formula & space group & case & measured & theory & remark & result \\
\hline
InF₃(112̄0) surface & R3̄c, rhombohedral & thickness t = 13.5 Å & - & MACE-MPA-0 (machine-learned potential) & - & surface energy σ 0.69 J m⁻² \\
Cs₂ZrI₆(111) surface & Fm3̄m, cubic & thickness t = 20.0 Å & - & WC & doubtful: it includes the strain energy of another functional's geometry & surface energy σ 0.05 J m⁻² \\
Rh₃Cu₂Pd & P6̄2m, hexagonal & - & - & revPBE & doubtful: it includes the strain energy of another functional's geometry & ΔHf 0.10 eV/atom \\
MgCo₆Ge₆ & P6/mmm, hexagonal & - & volume 13.27 Å³/atom (diffraction) & PET-OMat-S (machine-learned potential) & - & cell volume per atom 13.2 Å³/atom \\
MnP-type NiSi(001) surface & Pnma, orthorhombic & thickness t = 5.6 Å & NiSi (Pnma): work function 4.84 eV & DFT-PBEsol & - & vacuum work function 4.40 eV \\
Mo(110) surface & - & thickness t = 6.6 Å & - & WC & - & average DOS within approximately ±0.2 eV of the Fermi level 1.002 states/eV per atom \\
ScTaMo4 & F-43m & Pb substituting for Ta, 1 in 4 & - & DFT-PBE & - & average DOS within approximately ±0.4 eV of the Fermi level 0.682 states/eV per atom \\
CaAg(001) surface & Cmcm, orthorhombic & thickness t = 18.3 Å & - & DFT-r2SCAN & - & surface energy σ 0.73 J m⁻² \\
SnO₂ & I4̄, tetragonal & - & SnO2 (cassiterite, P42/mnm): density 6.99 g/cm³ (gem-quality mineral) & DFT-PBE & - & lattice parameter a 10.04 Å; unit cell dimension c 5.789 Å; density 3.432 g/cm3; average nearest-neighbor distance 1.960 Å; shortest interatomic distance 1.958 Å \\
ordered In₀.₆Ga₀.₄As₀.₈Sb₀.₂(100) surface & Imm2, orthorhombic & thickness t = 8.5 Å & - & DFT-PBEsol & - & ionization potential 4.73 eV \\
BiAsF₁₀ & P4/m, tetragonal & - & - & r2SCAN+D3(BJ) & doubtful: it includes the strain energy of another functional's geometry & mixing enthalpy with respect to I4/m BiF₅ and I4/m AsF₅ 38.36 meV per atom \\
MnCr₂S₄ & Fd3̄m, cubic & neutral Cr-on-Mn antisite, 28 atoms/cell & - & SCAN & - & total magnetic moment per cell 4.999 Bohr magnetons; maximum spin magnetic moment on a single atom 4.163 Bohr magnetons \\